Crystal & Symmetry & System & Functional & Remark & Result & observed \\
\hline
L12 Cu$_3$Pt & - & same cell size and shape as PtNi$_3$ & DFT-PBE & - & Hill-averaged Poisson ratio 0.359; polycrystalline longitudinal sound velocity 4.943 km/s; transverse elastic wave velocity in the polycrystal 2.315 km/s; Θ$_D$ (elastic) 337.0 K & - \\
β1-Ni$_3$Si & - & - & DFT (LDA) & - & Hill-averaged Poisson ratio 0.294; polycrystalline longitudinal sound velocity 7.096 km/s; transverse elastic wave velocity in the polycrystal 3.835 km/s; Θ$_D$ (elastic) 589.1 K & - \\
TlCl & Fm-3m & - & DFT-PBEsol & - & Hill-averaged Poisson ratio 0.349; polycrystalline longitudinal sound velocity 2.334 km/s; transverse elastic wave velocity in the polycrystal 1.123 km/s; Θ$_D$ (elastic) 118.6 K & TlCl (CsCl type, Pm-3m): longitudinal speed of sound 2.276 km/s (300 K, Hill average from single-crystal constants, ultrasonic pulse), transverse speed of sound 1.159 km/s (298 K, Hill average from single-crystal constants, ultrasonic pulse); TlCl (Pm-3m): Poisson's ratio 0.33, Debye temperature 125 K \\
YPt$_2$ & Fd$\bar{3}$m, no. 227 & - & DFT (r2SCAN) & - & Hill-averaged Poisson ratio 0.305; polycrystalline longitudinal sound velocity 4.484 km/s; transverse elastic wave velocity in the polycrystal 2.377 km/s; Θ$_D$ (elastic) 298.2 K & - \\
zinc-blende CdSe & F-43m & - & DFT (r2SCAN) & - & Hill-averaged Poisson ratio 0.367; polycrystalline longitudinal sound velocity 3.625 km/s; transverse elastic wave velocity in the polycrystal 1.659 km/s; Θ$_D$ (elastic) 181.2 K & CdSe (P63mc): Poisson's ratio 0.37, longitudinal speed of sound 3.86 km/s (single crystal, 300 K, piezoelectrically active mode), transverse speed of sound 1.622 km/s (polycrystal, 295 K, ultrasonic pulse-echo), Debye temperature 182 K \\
LaB$_6$ & Pm$\bar{3}$m, no. 221 & same cell size and shape as CaB$_6$ & DFT-PBEsol & - & Hill-averaged Poisson ratio 0.203; polycrystalline longitudinal sound velocity 8.685 km/s; transverse elastic wave velocity in the polycrystal 5.301 km/s; Θ$_D$ (elastic) 807.5 K & unstrained LaB6 (Pm-3m): Poisson's ratio 0.2, Debye temperature 404 K (298 K, from elastic constants) \\
rock-salt AgBr & - & - & PBE+D3 & - & Hill-averaged Poisson ratio 0.400; polycrystalline longitudinal sound velocity 2.945 km/s; transverse elastic wave velocity in the polycrystal 1.205 km/s; Θ$_D$ (elastic) 140.7 K & Poisson's ratio 0.398 (rock salt, 298 K, Hill average of single-crystal constants, ultrasonic pulse), longitudinal speed of sound 3.06 km/s (low temperature, LA phonon velocity near zone centre), Debye temperature 150 K \\
Ni$_3$Ir & Pmm2, no. 25 & - & DFT-PBEsol & - & Hill-averaged Poisson ratio 0.334; polycrystalline longitudinal sound velocity 5.364 km/s; transverse elastic wave velocity in the polycrystal 2.681 km/s; Θ$_D$ (elastic) 396.7 K & - \\
cubic MoBaO$_3$ & - & - & DFT-PBE & - & Hill-averaged Poisson ratio 0.287; polycrystalline longitudinal sound velocity 6.527 km/s; transverse elastic wave velocity in the polycrystal 3.569 km/s; Θ$_D$ (elastic) 498.4 K & - \\
Si7C & P-43m & - & DFT (r2SCAN) & - & Hill-averaged Poisson ratio 0.206; Vickers hardness (empirical model) 12.50 GPa; polycrystalline longitudinal sound velocity 9.447 km/s; transverse elastic wave velocity in the polycrystal 5.746 km/s; Θ$_D$ (elastic) 731.2 K & - \\
pyrite-type PdSe$_2$ & - & - & r2SCAN+rVV10 & - & Hill-averaged Poisson ratio 0.410; polycrystalline longitudinal sound velocity 4.084 km/s; transverse elastic wave velocity in the polycrystal 1.592 km/s; Θ$_D$ (elastic) 198.3 K & - \\
Sc4Al3Ru & Im-3m & - & DFT (r2SCAN) & - & Hill-averaged Poisson ratio 0.242; polycrystalline longitudinal sound velocity 6.690 km/s; transverse elastic wave velocity in the polycrystal 3.900 km/s; Θ$_D$ (elastic) 487.6 K & - \\
AlSb & F$\bar{4}$3m, no. 216 & - & DFT-PBE & - & Hill-averaged Poisson ratio 0.257; Vickers hardness (empirical model) 4.345 GPa; polycrystalline longitudinal sound velocity 4.640 km/s; transverse elastic wave velocity in the polycrystal 2.655 km/s; Θ$_D$ (elastic) 281.8 K & Poisson's ratio 0.268 (isotropic average of measured elastic constants), microindentation hardness 400 kgf/mm², or 3.92 GPa (zinc blende, 20 g load, PMT-3 microhardness tester), longitudinal speed of sound 4.85 km/s (298 K), transverse speed of sound 2.84 km/s, Debye temperature 292 K (zincblende, 300 K) \\
L12 In$_3$Y & - & - & DFT-PBE & - & Hill-averaged Poisson ratio 0.297; polycrystalline longitudinal sound velocity 3.509 km/s; transverse elastic wave velocity in the polycrystal 1.885 km/s; Θ$_D$ (elastic) 213.8 K & - \\
NbLi$_3$S$_4$ & P$\bar{4}$3m, no. 215 & same cell size and shape as Li$_3$CrS$_4$ & BLYP & - & Hill-averaged Poisson ratio 0.277; polycrystalline longitudinal sound velocity 3.463 km/s; transverse elastic wave velocity in the polycrystal 1.922 km/s; Θ$_D$ (elastic) 209.1 K & - \\
C15 Zn$_2$Hf & Fd$\bar{3}$m, no. 227 & - & RPBE & - & Hill-averaged Poisson ratio 0.250; polycrystalline longitudinal sound velocity 4.300 km/s; transverse elastic wave velocity in the polycrystal 2.482 km/s; Θ$_D$ (elastic) 319.6 K & Debye temperature 289 K (cubic Laves phase, MgCu2 type, polycrystal, calorimetric, at 0 K, zero field) \\
NaPb3 & Pm-3m & - & DFT-PBEsol & - & Hill-averaged Poisson ratio 0.345; polycrystalline longitudinal sound velocity 2.454 km/s; transverse elastic wave velocity in the polycrystal 1.193 km/s; Θ$_D$ (elastic) 130.6 K & - \\
rock-salt KCl & Fm-3m & - & DFT-PBEsol & - & Hill-averaged Poisson ratio 0.273; polycrystalline longitudinal sound velocity 3.965 km/s; transverse elastic wave velocity in the polycrystal 2.217 km/s; Θ$_D$ (elastic) 235.3 K & Poisson's ratio 0.27 (sylvite), longitudinal speed of sound 3.92 km/s (300 K, isotropic average from single-crystal constants), transverse speed of sound 2.182 km/s (rock salt, 298 K, Hill average from single-crystal elastic constants, ultrasonic pulse), Debye temperature 240 K (from elastic constants) \\
rock-salt TiC & Fm$\bar{3}$m, no. 225 & - & AM05 & - & Hill-averaged Poisson ratio 0.212; polycrystalline longitudinal sound velocity 10.23 km/s; transverse elastic wave velocity in the polycrystal 6.186 km/s; Θ$_D$ (elastic) 947.7 K & Poisson's ratio 0.17 (sound velocity), longitudinal speed of sound 10.12 km/s (ceramic, ultrasonic pulse-echo), transverse speed of sound 6.1 km/s (ceramic, 96% dense, pulse-echo ultrasonic), Debye temperature 923 K \\
beta′-AgZn & Pm-3m & - & MACE-MPA-0 (machine-learned potential) & - & Hill-averaged Poisson ratio 0.394 & - \\
Ru3RhAl4 & Im-3m & - & DFT-PBE & - & Hill-averaged Poisson ratio 0.279; polycrystalline longitudinal sound velocity 6.596 km/s; transverse elastic wave velocity in the polycrystal 3.654 km/s; Θ$_D$ (elastic) 508.7 K & - \\
3C-SiC & F$\bar{4}$3m, no. 216 & - & PBEsol+D3 & - & Hill-averaged Poisson ratio 0.174; Vickers hardness (empirical model) 28.34 GPa; polycrystalline longitudinal sound velocity 12.15 km/s; transverse elastic wave velocity in the polycrystal 7.635 km/s; Θ$_D$ (elastic) 1149 K & Poisson's ratio 0.21 (β, ceramic), Vickers hardness 2550 kgf/mm², or 25.01 GPa (β, ceramic, 2 kgf load, hot pressed), longitudinal speed of sound 11.2 km/s (cubic), Debye temperature 1200 K (3C, 300 K); SiC (phase not stated): transverse speed of sound 7.52 km/s (ceramic, 293 K, sintered) \\
HgMg$_3$ & Pm$\bar{3}$m, no. 221 & same cell size and shape as Mg$_3$In & DFT-PBEsol & - & Hill-averaged Poisson ratio 0.308; polycrystalline longitudinal sound velocity 3.240 km/s; transverse elastic wave velocity in the polycrystal 1.706 km/s; Θ$_D$ (elastic) 202.5 K & - \\
diamond cubic Si & - & - & DFT (r2SCAN) & - & Hill-averaged Poisson ratio 0.214; Vickers hardness (empirical model) 10.37 GPa; polycrystalline longitudinal sound velocity 9.024 km/s; transverse elastic wave velocity in the polycrystal 5.444 km/s; Θ$_D$ (elastic) 658.9 K & Poisson's ratio 0.279, Knoop hardness 1150 kgf/mm² (diamond, 300 K), longitudinal speed of sound 8.99 km/s (single crystal), transverse speed of sound 5.5 km/s, Debye temperature 625 K (diamond, mean value) \\
SrSnO3 & Pm-3m & on the lattice of SrRuO3 & DFT-PBEsol & - & Hill-averaged Poisson ratio 0.293; polycrystalline longitudinal sound velocity 7.764 km/s; transverse elastic wave velocity in the polycrystal 4.197 km/s; Θ$_D$ (elastic) 609.6 K & - \\
rock-salt ScN & Fm-3m & - & DFT-PBE & - & Hill-averaged Poisson ratio 0.190; polycrystalline longitudinal sound velocity 9.800 km/s; transverse elastic wave velocity in the polycrystal 6.061 km/s; Θ$_D$ (elastic) 880.9 K & Debye temperature 721 K \\
Ba & Im$\bar{3}$m, no. 229 & - & revPBE & - & Hill-averaged Poisson ratio 0.192; polycrystalline longitudinal sound velocity 2.070 km/s; transverse elastic wave velocity in the polycrystal 1.278 km/s; Θ$_D$ (elastic) 103.3 K & Poisson's ratio 0.28 (bcc, polycrystal, derived from measured elastic moduli), longitudinal speed of sound 2080 m/s, or 2.08 km/s (bcc, 293 K), transverse speed of sound 1.28 km/s, Debye temperature 110 K (low temperature) \\
cubic perovskite BaLiH$_3$ & - & - & DFT-PBEsol & - & Hill-averaged Poisson ratio 0.115; polycrystalline longitudinal sound velocity 4.973 km/s; transverse elastic wave velocity in the polycrystal 3.280 km/s; Θ$_D$ (elastic) 464.7 K & - \\
B2 RhAl & - & - & DFT-PBE & - & Hill-averaged Poisson ratio 0.299; polycrystalline longitudinal sound velocity 6.304 km/s; transverse elastic wave velocity in the polycrystal 3.376 km/s; Θ$_D$ (elastic) 470.9 K & - \\
PdScSb & F$\bar{4}$3m, no. 216 & same cell size and shape as ScNiSb & DFT (r2SCAN) & - & Hill-averaged Poisson ratio 0.341; polycrystalline longitudinal sound velocity 5.872 km/s; transverse elastic wave velocity in the polycrystal 2.886 km/s; Θ$_D$ (elastic) 363.5 K & - \\
germanane (GeH) & P$\bar{3}$m1, no. 164 & - & r2SCAN+rVV10 & doubtful: two programs disagree under rev-vdW-DF2 & Hill-averaged Poisson ratio 0.190 & - \\
9R Li & R-3m & - & DFT-PBEsol & doubtful & Hill-averaged Poisson ratio 0.350; transverse elastic wave velocity in the polycrystal 2.825 km/s; Θ$_D$ (elastic) 348.0 K & Li (Im-3m): transverse speed of sound 2.8 km/s; Li (bcc, Im-3m): Poisson's ratio 0.362 (298 K, annealed), Debye temperature 344 K \\